Computed values

GGA-PBEsol predicts that Ca$_4$SbAsSe (space group P3m1, no. 156) (remark: doubtful) has a static dielectric constant of 14.2.
GGA-PBEsol predicts that the CuZrSiP (100) surface (space group P4/nmm, no. 129) (d$_{slab}$ = 3.6 Å) has a surface energy of 1.83 J/m².
PET-OMat-S (machine-learned potential) predicts that CoMnLaGe (space group R3m, no. 160) has a volume of 19.3 Å³ per atom.
PBE+D3(BJ) predicts that MoTiWS$_6$ (space group Cm, no. 8) has a formation energy of -1.05 eV per atom.
GGA-PBEsol gives Al4AsP3O16 (space group I-4) (remark: doubtful: it includes the strain energy of another functional's geometry) an energy of mixing from AlAsO4 and AlPO4 in the I-4 structure of 2.098 meV/atom.
PBEsol+D3(BJ) gives the ordered Mg$_{0.5}$Cd$_{0.5}$Se (110) surface (space group Pmn2$_1$, no. 31) (d$_{slab}$ = 7.6 Å) (remark: doubtful: it includes the strain energy of another functional's geometry) a surface energy of 1.01 J/m².
LDA predicts that V substituting for Si (site 1 of 2) in α-Si3N4 (space group P31c) (1 in 12) has a net spin moment of the cell of 1 μB and a largest spin moment on one atom of 0.921 μB.
PET-OMat-S (machine-learned potential) gives an isolated sheet of ordered Sn$_{0.5}$Si$_{0.5}$S$_{0.5}$Te$_{1.25}$Se$_{0.25}$ a formation energy of -0.13 eV per atom.
PW91 predicts that a slab model of the (10-10) surface of niobium(III) nitride (~8 Å thick, outermost Nb replaced by Mo) has a density of states within about 0.2 eV of the Fermi level of 0.512 states/eV per atom, a spin polarisation near the Fermi level of 36.60 % and a largest spin moment on one atom of 0.727 μB.
PET-OMat-S (machine-learned potential) predicts that an isolated sheet of Mo$_3$Se$_4$S$_2$ (remark: doubtful: the cell and its end members may not have kept one structure) has an energy of mixing from MoSe2 and MoS2 as such sheets of -2.464 meV/atom.
RPBE predicts that the (001) surface of stishovite (silicon(IV) oxide) (d$_{slab}$ = 5.4 Å) has an electron affinity of 3.64 eV. In experiments on SiO2 (amorphous), the electron affinity is 0.9 eV (300 K, approximate).
PBE+D3(BJ) gives an isolated sheet of YLaC$_2$I$_2$ (space group Cm, no. 8) (2-layer) a cleavage energy of 0.26 J/m².
r²SCAN predicts that ordered Al$_{0.4}$In$_{0.2}$Ga$_{0.4}$P$_{0.6}$As$_{0.4}$ (space group Cm, no. 8) (remark: doubtful: it includes the strain energy of another functional's geometry) has an energy of mixing from In3Ga2P3As2 and Al3Ga2P3As2 in the Cm structure of 5.266 meV/atom.
WC predicts that the fcc titanium (001) surface (d$_{slab}$ = 10.3 Å) has a density of states within about 0.2 eV of the Fermi level of 1.982 states/eV per atom.
PBE+D3(BJ) gives Sb$_2$Se$_2$Te (space group R3m, no. 160) a lattice constant a of 4.107 Å, a lattice constant c of 28.60 Å, a density of 6.309 g/cm³, a mean distance to the nearest neighbour of 2.909 Å and a mean spacing of the layers of 9.534 Å. As measured, it has a = 4.112, c = 29.495 Å (diffraction).
GGA-PBE gives the Al$_3$Cu (010) surface (space group C2/m, no. 12) (d$_{slab}$ = 5.6 Å) a calculated band gap of 0.00 eV.
GGA-PBE predicts that ordered ZnGeAs$_{0.5}$P$_{1.5}$ (space group C2, no. 5) has a volume of 21.2 Å³ per atom.
PBEsol+D3(BJ) gives the Ga$_2$S$_2$Se (100) surface (space group Imm2, no. 44) (d$_{slab}$ = 3.7 Å) an ionization potential of 6.10 eV.
PET-MAD-S 1.6 (machine-learned potential) gives WMoGe2Si2 (space group C2/m) (remark: without LO-TO splitting) a highest zone-center phonon frequency of 372 cm⁻¹.
r²SCAN predicts that Ga at a substitutional site in elemental lithium (space group P-3m1, no. 164) (1 out of 72) has a density of states within about 0.4 eV of the Fermi level of 0.420 states/eV per atom.
LDA gives the rock-salt manganous oxide (110) surface (d$_{slab}$ = 9.4 Å) (remark: not the ground state) a density of states within about 0.2 eV of the Fermi level of 0.544 states/eV per atom, a spin polarisation near the Fermi level of 17.07 % and a largest spin moment on one atom of 4.600 μB.
r²SCAN gives a neutral Hf vacancy (next to 5 C and 1 N) in TiHf2C2N (space group I4mm) (30-atom cell) a density of states within about 0.4 eV of the Fermi level of 0.237 states/eV per atom.
AM05 predicts that PdNiGeSi (space group P21/m) (remark: doubtful: it includes the strain energy of another functional's geometry) has a formation energy of -0.52 eV per atom.
GGA-PBE predicts that ordered Ta$_{1.5}$Nb$_{1.5}$CN$_2$ (space group Cm, no. 8) has a density of 10.59 g/cm³, a mean distance to the nearest neighbour of 2.100 Å, a lattice constant a of 7.855 Å, a lattice constant b of 9.229 Å, a lattice constant c of 5.223 Å and a β of the conventional cell of 131.7 °.
GGA-PBE gives Sn substituting for Sc (next to 4 S and 2 Se) in a sheet of Sc4S3Se3 (1 in 8) a lattice constant a of 3.842 Å, a lattice constant b of 6.625 Å, a height between the outermost atoms of 6.387 Å, a mean distance from the doped site to its 6 nearest neighbours of 2.828 Å and a change in area per atom of 1.384 %.
GGA-PBEsol predicts that the ordered SnSe$_{0.2}$Te$_{0.8}$ (11-20) surface (space group R-3m, no. 166) (d$_{slab}$ = 4.4 Å) has a surface energy of 0.27 J/m².
rev-vdW-DF2 predicts that a sheet of Pt3S2Se4 has a formation energy of -0.32 eV per atom.
MACE-MPA-0 (machine-learned potential) predicts that the TiGeSi (001) surface (space group C2/c, no. 15) (d$_{slab}$ = 10.8 Å) has a surface energy of 1.48 J/m².
PBE+D3 predicts that zinc selenite (space group Pnma, no. 62) (remark: doubtful: it includes the strain energy of another functional's geometry) has a formation energy of -1.09 eV per atom. In experiments on ZnSeO3 (β), the formation enthalpy is -652.7 kJ/mol (298 K, approximate, derived from dissolution enthalpy, acid solution calorimetry).
HSE06@PBE gives a slab model of the (110) surface of gallium(III) antimonide (~9 Å thick, outermost Sb replaced by P) an electron affinity of 4.39 eV.
GGA-PBE predicts that Pb incorporated on the Ga sublattice in GaInCdSe$_4$ (space group I-4, no. 82) (1 out of 5) (remark: doubtful: the moment doesn't fit the electron count, so bands are partly filled on this k-mesh) has a net spin moment of the cell of 0.750 μB and a largest spin moment on one atom of 0.095 μB.
GGA-PBEsol gives Fe$_3$GaO$_6$ (space group R3, no. 146) a density of 6.039 g/cm³, a mean distance to the nearest neighbour of 1.900 Å, a lattice constant a of 4.896 Å, a lattice constant c of 13.24 Å, a mean distance from Fe to its 6 nearest neighbours of 1.959 Å and a mean distance from Ga to its 6 nearest neighbours of 1.991 Å.